CdSeSnTe (P3m1); LDA; formation energy -0.24 eV/atom
barium iron tantalate (P4/mmm); revPBE (remark: not the ground state); density of states within about 0.2 eV of the Fermi level 0.229 states/eV per atom; spin polarisation near the Fermi level -59.02 %; largest spin moment on one atom 3.552 μB
BGaNSb (P-6m2); LDA (VWN) (remark: doubtful); density of states within about 0.2 eV of the Fermi level 0.022 states/eV per atom
CdCu2 (I4/mmm); vdW-DF-C09 (remark: doubtful); mean Fermi velocity 11.49 10⁵ m/s
C2N2Ti5Zr (C2); PBEsol; formation energy -1.17 eV/atom
CdO8Rh4Zn (F-43m); MACE-MPA-0 (machine-learned potential); volume 12.1 Å³/atom
PtS2 (P-3m1); r2SCAN+rVV10 (remark: doubtful: it relaxed to a cell whose proportions differ from the given one's by over 8%; without LO-TO splitting); highest zone-center phonon frequency 344 cm-1; vs experiment: PtS2 (P-3m1): highest zone-centre phonon = 343 cm⁻¹ (film, Raman)
MgO2Zn (P-6m2), uniaxial [0001] strain of +1.6%; rigid-ion Morse (force field) (remark: without LO-TO splitting); highest zone-center phonon frequency 610 cm-1
As2GaIn (P3m1), under biaxial strain of +1.5% in the (11-20) plane; r2SCAN (remark: without LO-TO splitting); highest zone-center phonon frequency 238 cm-1
w-boron nitride, uniaxial [1-100] strain of +2.4%; HSE06@PBE; calculated band gap 6.59 eV; vs experiment: unstrained BN (h-BN, P63/mmc): band gap = 6.1 eV
HfZr2CN2 (P3m1), +1.2% uniaxial strain along [0001]; PBEsol; lattice constant a 3.228 Å; lattice constant c 8.006 Å; density 9.218 g/cm³; mean distance to the nearest neighbour 2.278 Å; shortest distance from C to its first shell of neighbours 2.264 Å; longest distance from C to its first shell of neighbours 2.307 Å
Hf7Sr (Pmm2), ε_biax = +2.25% in the (001) plane, all other strains zero; BLYP; density of states within about 0.2 eV of the Fermi level 0.986 states/eV per atom; energy relative to the unstrained cell 13.59 meV/atom; mean in-plane stress, positive in tension 3.781 GPa
SbTa3 (Pm-3n); PET-OMAD-S (machine-learned potential); volume 18.0 Å³/atom; vs experiment: volume = 18.24 Å³/atom (diffraction)
KLaO6Ti2 (Pmm2); SevenNet-0 (machine-learned potential); bulk modulus 112 GPa
KFeSe2 (C2/c); LDA; calculated band gap 0.32 eV
fcc platinum; TPSS; calculated band gap 0.00 eV; vs experiment: band gap = 0 eV (a metal, no gap)
In3AlAs4 (Cm), -2% uniaxial strain along [100]; PBE (remark: doubtful: the gap is so narrow that the bands may be crossed or inverted); calculated band gap 0.06 eV
Ba2SrIrO6 (Fm-3m), -1% uniaxial strain along [001]; PBEsol (remark: not the ground state); density 7.013 g/cm³; mean distance to the nearest neighbour 2.177 Å; shortest distance from Sr to its first shell of neighbours 2.306 Å; longest distance from Sr to its first shell of neighbours 2.345 Å; mean transverse strain 0.347 %
zirconium nitride fluoride (F-43m); vdW-DF-C09; shear modulus (Hill average) 71.30 GPa; Young's modulus (Hill average) 192.4 GPa; elastic constant C11 433.6 GPa; elastic constant C12 103.3 GPa; elastic constant C44 37.37 GPa
AgAl3 (C2/m), ε_biax = +1.6% in the (001) plane, all other strains zero; PBEsol; energy relative to the unstrained cell 4.941 meV/atom; mean in-plane stress, positive in tension 2.981 GPa
tetragonal PbTiO3 (P4mm), +1.6% uniaxial strain along [110]; TPSS (remark: doubtful); mean electron effective mass 0.79 m_e
BiSbSeTe2 (P1), sheared by +6.75% between the [100] and [001] axes; r2SCAN+D3(BJ); mean distance to the nearest neighbour 2.916 Å; shortest distance from Te to its first shell of neighbours 2.927 Å; longest distance from Te to its first shell of neighbours 3.186 Å
antifluorite Li2S (Fm-3m); HSE06@PBE; calculated smallest direct gap 5.405 eV
C2SiTi (P6_3mc); CHGNet 0.3.0 (machine-learned potential); lowest optical phonon at the zone centre (negative if imaginary) -53.44 cm⁻¹